Computed values

At the DFT-PBE level, HfN3VZr [Imm2, orthorhombic] (+2% isotropic strain within the (001) plane) shows a magnetic moment of 0.24 μB per atom.
At the DFT-PBEsol level, ZnO [P42/mnm] (-1.5% uniaxial strain along [100]) (remark: without LO-TO splitting) shows a highest Γ-point phonon frequency of 573 cm^-1. In the lab, ZnO (P63mc) shows a highest zone-centre phonon of 552 cm⁻¹ (the silent B1 mode, at 10 K, by inelastic neutron scattering, on a single crystal).
According to revPBE, Ba2O9SrTi3 [P4mm, tetragonal] (ε_biax = -2.4% in the (001) plane, all other strains zero) has a directional harmonic mean hole mass ⟨1/m_h*⟩⁻¹ of 1.323 m_0, an energy relative to the unstrained structure of 18.18 meV atom⁻¹ and an average in-plane stress (tensile positive) of -9.768 GPa.
According to SevenNet-l3i5 (machine-learned potential), AsLi2NbO6 [R3, rhombohedral] (remark: without LO-TO splitting) has a highest Γ-point phonon frequency of 718 cm^-1.
According to DFT-r2SCAN, ReTaW [Amm2, orthorhombic] has a density of 18.90 g cm⁻³, an avg. NN distance r_NN of 2.740 Å, an a-axis length of 3.179 Å, a lattice parameter b of 4.492 Å, a length of lattice vector c of 13.56 Å and an average Re-site bond length (8 nearest neighbors) of 2.750 Å.
At the rev-vdW-DF2 level, Pt3SSe7W [P3m1, trigonal] shows an E_form of -0.33 eV atom⁻¹.
At the DFT-PBE level, Zr4TiN5 [C2/m] shows a mean atomic volume of 11.7 Å^3/atom.
According to PBEsol+D3, Rb4KNaAu2O2 [P4/mmm] (-1.5% biaxial strain in the (001) plane) (remark: doubtful: the gap is so narrow that the bands may be crossed or inverted) has a calculated band-gap energy of 0.14 eV.
According to DFT-PBEsol, InN4Sc2Y [C2/m, monoclinic] has an E_form of -1.43 eV atom⁻¹.
According to DFT-r2SCAN, rorisite (CaFCl) [P4/nmm] (+2.4% biaxial strain in the (100) plane) has a mean atomic volume of 17.7 Å^3/atom. Experimentally, unstrained CaFCl (P4/nmm) has a volume of 17.23 Å³/atom (diffraction).
According to DFT-PBE, SSeSn3Te [C2, monoclinic] has an a-axis length of 7.501 Å, a lattice parameter b of 13.10 Å, a length of lattice vector c of 4.295 Å, a density of 5.708 g cm⁻³ and an avg. NN distance r_NN of 2.931 Å.
According to DFT-PBE, MoTe8V2W [P3m1, trigonal] has a magnetic moment of 0.13 μB per atom.